TaIr$_2$WO$_8$ in Cmm2 / PET-OMAD-S (machine-learned potential) (remark: doubtful: it relaxed to a cell whose proportions differ from the given one's by over 8%) / volume 11.1 Å³ per atom
delta-MoN in P6$_3$mc, uniaxial [0001] strain of -2% / r²SCAN / volume 10.0 Å³ per atom [measured: unstrained MoN (P63mc): volume 10.01 Å³/atom (diffraction)]
MgCu2SiSe4 in Pmn21, -1.5% uniaxial strain along [100] / GGA-PBEsol / volume 21.5 Å³ per atom [measured: unstrained MgCu2SiSe4 (Pmn21): volume 21.98 Å³/atom (293 K, diffraction)]
Ta3NbC4 in Pm-3m / r²SCAN / volume 11.1 Å³ per atom
HfCrN$_2$ in P$\bar{6}$m2 / GGA-PBEsol / volume 9.8 Å³ per atom
Li$_2$AgPb in F$\bar{4}$3m / PET-OMAD-S (machine-learned potential) / volume 18.3 Å³ per atom [measured: volume 18.61 Å³/atom (diffraction)]
millerite (NiS) in R3m / GGA-PBEsol / volume 13.2 Å³ per atom [measured: volume 13.96 Å³/atom (diffraction)]
Pb$_2$CoN$_2$ in I4/mmm / GGA-PBEsol (remark: not the ground state) / volume 16.7 Å³ per atom